PBE0@PBE gives BaCaF4 (R-3m) a calculated bandgap of 9.39 eV. LDA predicts that a sheet of orthorhombic germanium monosulfide (2-layer-thick film) has a VBM depth below vacuum of 5.10 eV. Measurements on GeS (orthorhombic (GeS-type, Pnma)) find an ionisation energy of 5.7 eV (photoemission). PBE predicts that beta-germanium nitride(0001) surface (P63/m) (6.2 Å thick layer) has a VBM depth below vacuum of 6.19 eV. PBE+D3(BJ) gives a sheet of Bi2Te3 (bismuth telluride) (R-3m) (thickness 1 layer) a cleavage energy Ecl of 0.45 J m-2. LDA predicts that the (110) facet of CrB4 (chromium tetraboride) (Immm) (7.2 Å thick layer) (remark: doubtful) has a ⟨dNN⟩ of 1.754 Å, a slab thickness d between the centres of the outermost atoms of 5.505 Å and a shortest nearest-neighbor distance of 1.628 Å. PBEsol gives the (111) facet of SnF2 (stannous fluoride) (Fm-3m) (10.0 Å thick layer) a VBM depth below vacuum of 5.69 eV. r2SCAN gives In4Br3Cl (Cm) a hole effective mass mh* harmonically averaged over directions of 0.373 m₀ and a formation energy referenced to the Cmcm phases of InBr and InCl of 3.423 meV per atom. PET-OMat-S (machine-learned potential) predicts that Bi substituting for Ge in Cu2GeSe3 (Cm) (1 in 5) has an energy of substitution of 0.38 eV. PBEsol predicts that the (010) surface of Sr2CuO3 (Immm) (6.0 Å film) has an E_surf of 1.36 J m-2. HSE06@PBE predicts that AlN (aluminum nitride) (F-43m) has a calculated minimum direct energy gap of 5.509 eV. When AlN (F-43m) is measured, the smallest direct gap is 5.93 eV (film, spectroscopic ellipsometry). SevenNet-0 (machine-learned potential) gives a neutral missing Au atom (V_Au) (2-fold site) in tetragonal CsAuCl3 perovskite (pure-element reservoirs, 30-atom supercell) an energy of formation of 1.12 eV. PET-OMat-S (machine-learned potential) gives PtPd5Si3 (Amm2) a wavenumber of the lowest-lying optical phonon at the Brillouin zone centre (negative if imaginary) of 63.81 cm^-1. PBEsol predicts that InGa2AsSb2 (P3m1) has an electronic density of states near the Fermi level (within about 0.4 eV) of 0.096 states/eV per atom. r2SCAN predicts that a neutral N vacancy in HfN (P63/mmc) (under -3% of biaxial strain in the (0001) plane, 36-atom cell, Hf-rich) (remark: doubtful: it includes the strain energy of another functional's geometry) has an energy of formation of 0.15 eV. PBE gives an Au-for-Ni substitution (Au_Ni) in cubic Laves phase HfNi2 (substituted fraction x = 1/16) an energy of substitution of 0.52 eV. PBEsol predicts that a C-for-N substitution (C_N) in LiCa3MgB3N6 (R-3m) (substituted fraction x = 1/12) has an energy of substitution of 4.33 eV. PBE gives the (11-20) surface of akimotoite (MgSiO3) (R-3) (9.6 Å film) a calculated bandgap of 3.50 eV. As measured, bulk MgSiO3 (enstatite, Pbca) has a band gap of 8.8 eV (300 K, normal-incidence specular reflectance). r2SCAN predicts that beta-cobalt aluminide(110) surface (10.0 Å thick layer) has an electronic density of states near the Fermi level (within about 0.2 eV) of 0.525 states/eV per atom. WC gives SnGe2O6 (C2) a hole effective mass mh* harmonically averaged over directions of 1.994 m₀. PBE predicts that Ti3VC2N2 (C2/m) has an a-axis lattice constant of 5.201 Å, a unit-cell parameter b of 3.003 Å, a c of 9.962 Å, a volumetric mass density of 5.346 g/cc, a ⟨dNN⟩ of 2.112 Å and a Ti–neighbour distance averaged over the 6 closest atoms of 2.132 Å. PBE predicts that α-molybdenum disilicide(001) surface (15.7 Å thick layer) has a work function of 4.48 eV. As measured, MoSi2 (I4/mmm) has a work function of 4.73 eV. PBE predicts that InGaNAs(11-20) surface (P3m1) (3.8 Å thick layer) has an electron affinity of 3.63 eV. PBE predicts that a Pb-for-Al substitution (Pb_Al) in MnAl2Te4 (I-42m) (substituted fraction x = 1/8) (remark: doubtful) has a total magnetization of the cell of 0.090 μ_B and a largest local spin magnetic moment μ_spin of 4.151 μ_B. PBE gives TiVO4 (Cmcm) an electronic density of states near the Fermi level (within about 0.4 eV) of 0.440 states/eV per atom and a spin polarisation of the electronic states near the Fermi level of 57.04 %. PBEsol gives a neutral Si vacancy in CsCl-type SiRu (Pm-3m) (32-atom cell) an electronic density of states near the Fermi level (within about 0.4 eV) of 0.277 states/eV per atom. SevenNet-0 (machine-learned potential) predicts that the (11-20) facet of NaLuS2 (sodium lutetium sulfide) (R-3m) (7.7 Å thick layer) has an E_surf of 0.81 J m-2. SCAN gives a N-for-O substitution (N_O) (site 6 of 8) in Zr2TiGeO8 (Cm) (doped with 12.5% nitrogen) a total magnetization of the cell of 1 μ_B and a largest local spin magnetic moment μ_spin of 0.286 μ_B. HSE06 gives a (100) film of HfTiSi2 (film thickness ~7 Å, plane indexed on the ordered lattice, Ta replacing the outermost Ti atoms) a calculated bandgap of 0.00 eV. PBEsol predicts that Ga2Al3P3As2(010) surface (Cm) (7.8 Å thick layer) has a ⟨dNN⟩ of 2.356 Å, a slab thickness d between the centres of the outermost atoms of 6.535 Å and a shortest nearest-neighbor distance of 2.324 Å. r2SCAN predicts that a neutral missing C atom (V_C) (site 3 of 4) in TaNb2C3 (P2/m) (24-atom supercell) has an electronic density of states near the Fermi level (within about 0.4 eV) of 0.342 states/eV per atom. optB88-vdW gives a sheet of 3R-tungsten disulfide (R3m) (3-layer-thick film) a hole effective mass mh* harmonically averaged over directions of 0.712 m₀. PBEsol gives a Ta-for-Nb substitution (Ta_Nb) in NbAs (niobium arsenide) (I41md) (substituted fraction x = 1/18) an a-axis lattice constant of 3.440 Å, a c of 11.59 Å, a ⟨dNN⟩ (dopant site, 6-fold coordination) of 2.608 Å and a per-atom volume change ΔV/V0 of -0.022 %.